{"compound": "ordered NiZr0.5Ti0.5O3", "space_group": "#146", "method": "SevenNet-l3i5 (machine-learned potential)", "elastic tensor component C44 [GPa]": 58.43, "Poisson's ratio νH in the Hill approximation": 0.334, "polycrystalline P-wave velocity [km s⁻¹]": 6.780, "speed of sound (shear waves, polycrystal) [km s⁻¹]": 3.385, "Debye temperature derived from elastic moduli [K]": 507.7}
{"compound": "In3PAs2", "space_group": "#119", "method": "GFN1-xTB (tight binding)", "elastic tensor component C44 [GPa]": 21.44, "Poisson's ratio νH in the Hill approximation": 0.366, "Vickers hardness (empirical model) [GPa]": 2.546, "polycrystalline P-wave velocity [km s⁻¹]": 3.887, "speed of sound (shear waves, polycrystal) [km s⁻¹]": 1.787, "Debye temperature derived from elastic moduli [K]": 198.5}
{"compound": "Nb3CN2", "space_group": "#164", "method": "PET-MAD-S 1.6 (machine-learned potential)", "elastic tensor component C44 [GPa]": 131.2}
{"compound": "InAlSe3 (indium aluminum selenide)", "space_group": "#148", "method": "PET-OMAD-S (machine-learned potential)", "elastic tensor component C44 [GPa]": 18.32, "Poisson's ratio νH in the Hill approximation": 0.339, "polycrystalline P-wave velocity [km s⁻¹]": 4.362, "speed of sound (shear waves, polycrystal) [km s⁻¹]": 2.153, "Debye temperature derived from elastic moduli [K]": 253.8}
{"compound": "IrAl2 intermetallic", "space_group": "#123", "method": "MACE-MPA-0 (machine-learned potential)", "elastic tensor component C44 [GPa]": 63.10}
{"compound": "Cd4As2S", "space_group": "P3m1", "method": "SevenNet-0 (machine-learned potential)", "elastic tensor component C44 [GPa]": 7.24}
{"compound": "ordered Ga0.5Al0.5Sb", "space_group": "#160", "method": "DFT (PBE)", "elastic tensor component C44 [GPa]": 26.29, "Poisson's ratio νH in the Hill approximation": 0.237, "Vickers hardness (empirical model) [GPa]": 4.448, "polycrystalline P-wave velocity [km s⁻¹]": 4.291, "speed of sound (shear waves, polycrystal) [km s⁻¹]": 2.518, "Debye temperature derived from elastic moduli [K]": 266.3, "measured": "Ga0.5Al0.5Sb (alloy, F-43m): Knoop hardness 335 kgf/mm² (polycrystal)"}
{"compound": "Fe3CoPt2", "space_group": "P3m1", "method": "EAM (force field)", "elastic tensor component C44 [GPa]": 48.64, "Poisson's ratio νH in the Hill approximation": 0.381, "polycrystalline P-wave velocity [km s⁻¹]": 4.143, "speed of sound (shear waves, polycrystal) [km s⁻¹]": 1.819, "Debye temperature derived from elastic moduli [K]": 263.1}
{"compound": "HfSSe", "space_group": "#156", "method": "MACE-MPA-0+D3(BJ) (machine-learned potential)", "elastic tensor component C44 [GPa]": 10.00}
{"compound": "K2SnF6", "space_group": "P-3m1", "method": "CHGNet 0.3.0 (machine-learned potential)", "elastic tensor component C44 [GPa]": 2.35, "Poisson's ratio νH in the Hill approximation": 0.368, "polycrystalline P-wave velocity [km s⁻¹]": 2.837, "speed of sound (shear waves, polycrystal) [km s⁻¹]": 1.298, "Debye temperature derived from elastic moduli [K]": 170.0}
{"compound": "RuCuAl2 intermetallic", "space_group": "#123", "method": "SevenNet-0 (machine-learned potential)", "elastic tensor component C44 [GPa]": 40.13, "Poisson's ratio νH in the Hill approximation": 0.388, "polycrystalline P-wave velocity [km s⁻¹]": 5.644, "speed of sound (shear waves, polycrystal) [km s⁻¹]": 2.417, "Debye temperature derived from elastic moduli [K]": 342.3}
{"compound": "Li2PbNP", "space_group": "#123", "method": "PET-OMAD-S (machine-learned potential)", "elastic tensor component C44 [GPa]": 19.83}
{"compound": "ordered MgSn0.5Ge0.5O3", "space_group": "#146", "method": "rigid-ion Morse (force field)", "elastic tensor component C44 [GPa]": 57.73, "Poisson's ratio νH in the Hill approximation": 0.294, "polycrystalline P-wave velocity [km s⁻¹]": 7.187, "speed of sound (shear waves, polycrystal) [km s⁻¹]": 3.884, "Debye temperature derived from elastic moduli [K]": 586.5}
{"compound": "ordered AlP0.5As0.5", "space_group": "#160", "method": "SevenNet-0 (machine-learned potential)", "elastic tensor component C44 [GPa]": 31.64, "Poisson's ratio νH in the Hill approximation": 0.304, "Vickers hardness (empirical model) [GPa]": 5.345, "polycrystalline P-wave velocity [km s⁻¹]": 6.474, "speed of sound (shear waves, polycrystal) [km s⁻¹]": 3.433, "Debye temperature derived from elastic moduli [K]": 407.1}
{"compound": "Zr3Nb3SnSb (zirconium niobium tin antimonide)", "space_group": "#146", "method": "PET-OMat-S (machine-learned potential)", "elastic tensor component C44 [GPa]": 38.53, "Poisson's ratio νH in the Hill approximation": 0.389, "polycrystalline P-wave velocity [km s⁻¹]": 4.297, "speed of sound (shear waves, polycrystal) [km s⁻¹]": 1.833, "Debye temperature derived from elastic moduli [K]": 225.1}
{"compound": "CuAu-type In0.5Ga0.5As", "method": "PET-OMAD-S+D3(BJ) (machine-learned potential)", "elastic tensor component C44 [GPa]": 38.49, "Poisson's ratio νH in the Hill approximation": 0.303, "Vickers hardness (empirical model) [GPa]": 4.326, "polycrystalline P-wave velocity [km s⁻¹]": 4.240, "speed of sound (shear waves, polycrystal) [km s⁻¹]": 2.254, "Debye temperature derived from elastic moduli [K]": 257.8}
{"compound": "LaVN2", "space_group": "P4/mmm", "method": "PET-OMat-S (machine-learned potential)", "remark": "not the ground state", "elastic tensor component C44 [GPa]": 93.63, "Poisson's ratio νH in the Hill approximation": 0.289, "polycrystalline P-wave velocity [km s⁻¹]": 6.154, "speed of sound (shear waves, polycrystal) [km s⁻¹]": 3.353, "Debye temperature derived from elastic moduli [K]": 459.5}
{"compound": "ZrCrN2 (zirconium chromium nitride)", "space_group": "#164", "method": "SevenNet-l3i5 (machine-learned potential)", "remark": "not the ground state", "elastic tensor component C44 [GPa]": 60.97, "Poisson's ratio νH in the Hill approximation": 0.311, "polycrystalline P-wave velocity [km s⁻¹]": 6.541, "speed of sound (shear waves, polycrystal) [km s⁻¹]": 3.425, "Debye temperature derived from elastic moduli [K]": 517.7}
{"compound": "ordered Cd0.2Zn0.8S", "space_group": "#160", "method": "PET-MAD-S 1.6 (machine-learned potential)", "elastic tensor component C44 [GPa]": 22.76}
{"compound": "ordered In0.5Al0.5N", "space_group": "#156", "method": "PET-OMAD-S (machine-learned potential)", "elastic tensor component C44 [GPa]": 59.94, "Poisson's ratio νH in the Hill approximation": 0.305, "Vickers hardness (empirical model) [GPa]": 10.79, "polycrystalline P-wave velocity [km s⁻¹]": 6.830, "speed of sound (shear waves, polycrystal) [km s⁻¹]": 3.619, "Debye temperature derived from elastic moduli [K]": 513.2}
{"compound": "PdCoNi6", "space_group": "P4/mmm", "method": "MACE-MPA-0 (machine-learned potential)", "elastic tensor component C44 [GPa]": 127.1, "Poisson's ratio νH in the Hill approximation": 0.301, "polycrystalline P-wave velocity [km s⁻¹]": 5.995, "speed of sound (shear waves, polycrystal) [km s⁻¹]": 3.200, "Debye temperature derived from elastic moduli [K]": 470.6}
{"compound": "ordered Ga0.5Al0.5P", "space_group": "#160", "method": "GFN1-xTB (tight binding)", "elastic tensor component C44 [GPa]": 34.01, "Poisson's ratio νH in the Hill approximation": 0.265, "Vickers hardness (empirical model) [GPa]": 5.807, "polycrystalline P-wave velocity [km s⁻¹]": 6.324, "speed of sound (shear waves, polycrystal) [km s⁻¹]": 3.576, "Debye temperature derived from elastic moduli [K]": 423.2}
{"compound": "Y2GaN3 (yttrium gallium nitride)", "space_group": "#139", "method": "PET-OMat-S (machine-learned potential)", "elastic tensor component C44 [GPa]": 101.6, "Poisson's ratio νH in the Hill approximation": 0.223, "polycrystalline P-wave velocity [km s⁻¹]": 6.795, "speed of sound (shear waves, polycrystal) [km s⁻¹]": 4.058, "Debye temperature derived from elastic moduli [K]": 561.0}
{"compound": "PdIn intermetallic", "space_group": "#221", "method": "DFT (PBEsol)", "elastic tensor component C44 [GPa]": 57.04, "Tm [K]": 1231, "Poisson's ratio νH in the Hill approximation": 0.388, "polycrystalline P-wave velocity [km s⁻¹]": 4.120, "speed of sound (shear waves, polycrystal) [km s⁻¹]": 1.764, "Debye temperature derived from elastic moduli [K]": 230.2, "measured": "melting point 1558 K"}
{"compound": "Cd2SeTe", "space_group": "P3m1", "method": "PET-OMat-S (machine-learned potential)", "elastic tensor component C44 [GPa]": 11.84, "Poisson's ratio νH in the Hill approximation": 0.341, "polycrystalline P-wave velocity [km s⁻¹]": 3.241, "speed of sound (shear waves, polycrystal) [km s⁻¹]": 1.591, "Debye temperature derived from elastic moduli [K]": 165.7}
{"compound": "LiRuIn2 intermetallic", "space_group": "#225", "method": "DFT (PBE)", "elastic tensor component C44 [GPa]": 68.96, "Poisson's ratio νH in the Hill approximation": 0.311, "polycrystalline P-wave velocity [km s⁻¹]": 4.325, "speed of sound (shear waves, polycrystal) [km s⁻¹]": 2.263, "Debye temperature derived from elastic moduli [K]": 291.2}
{"compound": "cadmium sulphide", "space_group": "#186", "method": "Stillinger-Weber (force field)", "elastic tensor component C44 [GPa]": 39.03, "Poisson's ratio νH in the Hill approximation": 0.222, "polycrystalline P-wave velocity [km s⁻¹]": 4.914, "speed of sound (shear waves, polycrystal) [km s⁻¹]": 2.938, "Debye temperature derived from elastic moduli [K]": 331.8, "measured": "CdS (hexagonal, P63mc): Poisson's ratio 0.38 (293 K, polycrystal average from single-crystal data), Debye temperature 215 K; CdS (hexagonal, class 6mm, P63mc): transverse speed of sound 1800 m/s, or 1.8 km/s (piezoelectrically stiffened shear mode v4D); CdS (wurtzite, P63mc): longitudinal speed of sound 4.24 km/s"}
{"compound": "SbB4As5", "space_group": "#160", "method": "SevenNet-l3i5 (machine-learned potential)", "elastic tensor component C44 [GPa]": 16.82, "Poisson's ratio νH in the Hill approximation": 0.358, "polycrystalline P-wave velocity [km s⁻¹]": 4.811, "speed of sound (shear waves, polycrystal) [km s⁻¹]": 2.262, "Debye temperature derived from elastic moduli [K]": 299.9}
{"compound": "Ge5Sn7", "space_group": "#156", "method": "PET-OMAD-S (machine-learned potential)", "elastic tensor component C44 [GPa]": 16.65, "Poisson's ratio νH in the Hill approximation": 0.308, "Vickers hardness (empirical model) [GPa]": 3.032, "polycrystalline P-wave velocity [km s⁻¹]": 3.599, "speed of sound (shear waves, polycrystal) [km s⁻¹]": 1.896, "Debye temperature derived from elastic moduli [K]": 204.1}
{"compound": "Cs2Ag2TiSe4 (cesium silver titanium selenide)", "space_group": "#132", "method": "PET-MAD-S 1.6 (machine-learned potential)", "elastic tensor component C44 [GPa]": 12.12, "Poisson's ratio νH in the Hill approximation": 0.268, "polycrystalline P-wave velocity [km s⁻¹]": 2.878, "speed of sound (shear waves, polycrystal) [km s⁻¹]": 1.619, "Debye temperature derived from elastic moduli [K]": 171.5}
{"compound": "CdZn2O3", "space_group": "P3m1", "method": "DFT (PBEsol)", "remark": "doubtful", "elastic tensor component C44 [GPa]": 21.36, "Poisson's ratio νH in the Hill approximation": 0.395, "polycrystalline P-wave velocity [km s⁻¹]": 5.146, "speed of sound (shear waves, polycrystal) [km s⁻¹]": 2.145, "Debye temperature derived from elastic moduli [K]": 306.6}
{"compound": "Sr2WTeO8", "space_group": "I-4", "method": "SevenNet-0 (machine-learned potential)", "elastic tensor component C44 [GPa]": 23.35, "Poisson's ratio νH in the Hill approximation": 0.321, "polycrystalline P-wave velocity [km s⁻¹]": 4.164, "speed of sound (shear waves, polycrystal) [km s⁻¹]": 2.137, "Debye temperature derived from elastic moduli [K]": 286.0}